Simulation summary

Crystal	Symmetry	System	experiment	Functional	Remark	Highest-frequency Γ mode without LO–TO splitting [cm-1]
rock-salt HfN	Fm-3m	-	-	DFT-r2SCAN	without LO-TO splitting	497
O3-NaO$_{2}$Sc	R$\bar{3}$m	+2.4% uniaxial deformation along [0001], cell otherwise fixed	-	DFT-PBE	without LO-TO splitting	509
Mg$_{2}$S$_{2}$Sb	P6$_{3}$/mmc	-	-	PBE+D3(BJ)	without LO-TO splitting	402
CTaV	P3m1	-	-	PET-OMat-S (machine-learned potential)	without LO-TO splitting	650
tetragonal WSi2	I4/mmm	-3.6% biaxial strain in the (001) plane	WSi2 (I4/mmm): highest zone-centre phonon = 450 cm⁻¹ (film, Raman scattering)	PET-MAD-S 1.6 (machine-learned potential)	without LO-TO splitting	467
ordered Hg$_{0.25}$Zn$_{0.75}$S$_{0.75}$Se$_{0.25}$	P3m1	-	-	optB88-vdW	without LO-TO splitting	324
TiZn	Pm-3m	at 9 GPa	-	PET-MAD-S 1.6 (machine-learned potential)	without LO-TO splitting	255
LaBiAl2O6	R32	-	-	DFT-PBE	without LO-TO splitting	710
GaN$_{3}$ScY	I4mm	keeping the YScInN$_{3}$ lattice	-	DFT-PBEsol	without LO-TO splitting	584
BiBr$_{6}$Cs$_{2}$Na	Fm$\bar{3}$m	-	-	DFT-PBEsol	without LO-TO splitting	173
H$_{4}$NiPtTl$_{4}$	P4/mmm	-	-	MACE-MPA-0 (machine-learned potential)	without LO-TO splitting	1894
Sb$_{2}$SeTe$_{2}$	-	2D sheet	-	DFT-PBE	without LO-TO splitting	178
Ge3Si5	Cmm2	at 4 GPa	-	DFT-PBE	without LO-TO splitting	499
AlAs	-	-	highest zone-centre phonon = 363 cm⁻¹ (zinc blende, Raman)	PBE+D3(BJ)	without LO-TO splitting	359
CuSn$_{4}$	Ccce	-	-	PET-MAD-S 1.6 (machine-learned potential)	doubtful; without LO-TO splitting	176
In$_{2}$S$_{4}$Zn	P6$_{3}$mc	-1% uniaxial deformation along [1$\bar{1}$00]	-	PBE+D3(BJ)	without LO-TO splitting	370
AlB$_{2}$N$_{2}$P	P3m1	-	-	PET-OMAD-S (machine-learned potential)	without LO-TO splitting	953
TaVN2	P-6m2	+2% biaxial strain in the (0001) plane	-	PET-OMAD-S (machine-learned potential)	without LO-TO splitting	635
ordered Sn$_{0.125}$Si$_{0.375}$Ge$_{0.5}$	Amm2	(001) biaxial strain, ε = -3%	-	CHGNet 0.3.0 (machine-learned potential)	without LO-TO splitting	290
Al$_{4}$As$_{5}$Ga$_{2}$P	P3m1	-	-	GFN1-xTB (tight binding)	without LO-TO splitting	417
A-La$_{2}$O$_{3}$	-	+2% uniaxial deformation along [0001]	unstrained La2O3 (P-3m1): highest zone-centre phonon = 408 cm⁻¹ (single crystal, Raman spectroscopy)	DFT-PBE	without LO-TO splitting	420
cubic Li3Bi	Fm-3m	-	-	DFT-PBEsol	without LO-TO splitting	321
ZrSiO4	F-43m	on the lattice of GeSiO4	unstrained ZrSiO4 (zircon, tetragonal, I41/amd): highest zone-centre phonon = 1008 cm⁻¹ (Raman spectroscopy)	DFT-PBEsol	without LO-TO splitting	1402
LaNbO$_{4}$	I4$_{1}$/a	(001) biaxial strain, ε = +1.5%	unstrained LaNbO4 (monoclinic fergusonite, C2/c): highest zone-centre phonon = 803.4 cm⁻¹ (powder, 300 K, Raman spectroscopy)	PET-MAD-S 1.6+D3(BJ) (machine-learned potential)	without LO-TO splitting	754
wurtzite HgTe	-	-	HgTe (zinc blende, F-43m): highest zone-centre phonon = 116 cm⁻¹ (film, 1.5 K, resonant Raman scattering)	DFT-PBEsol	without LO-TO splitting	136
NaTl-type InLi	-	-	-	DFT-PBEsol	without LO-TO splitting	285
SnGeO4	Cmmm	-1% biaxial strain in the (001) plane	-	DFT (LDA)	without LO-TO splitting	813
AlCu	P4/mmm	-0.75% uniaxial strain along [110]	-	EAM (force field)	doubtful: it relaxed to a cell whose proportions differ from the given one's by over 8%; without LO-TO splitting	319
GaAl2As3	P-3m1	-	-	PET-OMat-S (machine-learned potential)	without LO-TO splitting	239
AgCu$_{2}$In	F$\bar{4}$3m	-	-	DFT-PBEsol	without LO-TO splitting	176
AlAsBiIn	P3m1	keeping the InAlAsSb lattice	-	DFT (LDA)	without LO-TO splitting	306
MgZnSeTe	Pmm2	-	-	PBEsol+U	without LO-TO splitting	285